{"formula": "Na8Cd3S7", "sg": "Imm2", "xc": "DFT-r2SCAN", "enthalpy of formation [eV atom⁻¹]": -1.10}
{"formula": "YPt₂Ga₃", "sg": "No. 65", "xc": "DFT-r2SCAN", "enthalpy of formation [eV atom⁻¹]": -0.80}
{"formula": "VCl₂F₂", "sg": "No. 13", "xc": "r2SCAN+rVV10", "enthalpy of formation [eV atom⁻¹]": -2.27}
{"formula": "chlorine difluoride (ClF₂)", "sg": "No. 1", "xc": "r2SCAN+rVV10", "enthalpy of formation [eV atom⁻¹]": -0.62}
{"formula": "NaRhGe", "sg": "No. 129", "xc": "DFT-r2SCAN", "enthalpy of formation [eV atom⁻¹]": -0.53}
{"formula": "BaRhSi", "sg": "No. 62", "xc": "optB86b-vdW", "enthalpy of formation [eV atom⁻¹]": -0.60}
{"formula": "SrFe₅NbO₁₁", "sg": "No. 186", "xc": "r2SCAN+U", "enthalpy of formation [eV atom⁻¹]": -2.15}
{"formula": "MgH(BH4)", "sg": "P61", "xc": "DFT-r2SCAN", "enthalpy of formation [eV atom⁻¹]": -0.23}
{"formula": "ErZnAsO", "sg": "P4/nmm", "xc": "DFT-r2SCAN", "enthalpy of formation [eV atom⁻¹]": -2.06}
{"formula": "NaYO2", "sg": "R3m", "xc": "DFT-HSE06", "enthalpy of formation [eV atom⁻¹]": -2.86}
{"formula": "KBaYWO₆", "sg": "No. 216", "xc": "DFT-r2SCAN", "enthalpy of formation [eV atom⁻¹]": -3.00}
{"formula": "Mn₂Ni₄GaGe", "sg": "No. 166", "xc": "DFT-r2SCAN", "enthalpy of formation [eV atom⁻¹]": -0.34}
{"formula": "Y₄Os₃Ga₅", "sg": "No. 2", "xc": "DFT-r2SCAN", "enthalpy of formation [eV atom⁻¹]": -0.53}
{"formula": "β-nickelous oxalate", "xc": "r2SCAN+U", "enthalpy of formation [eV atom⁻¹]": -1.30, "experiment": "formation enthalpy = -857.1 kJ/mol (National Bureau of Standards tables' recommended value)"}
{"formula": "KTi₄As₅", "sg": "No. 166", "xc": "DFT-PBEsol", "enthalpy of formation [eV atom⁻¹]": -0.82}
{"formula": "KNaSmNbO₅", "sg": "No. 129", "xc": "DFT-HSE06", "enthalpy of formation [eV atom⁻¹]": -2.76}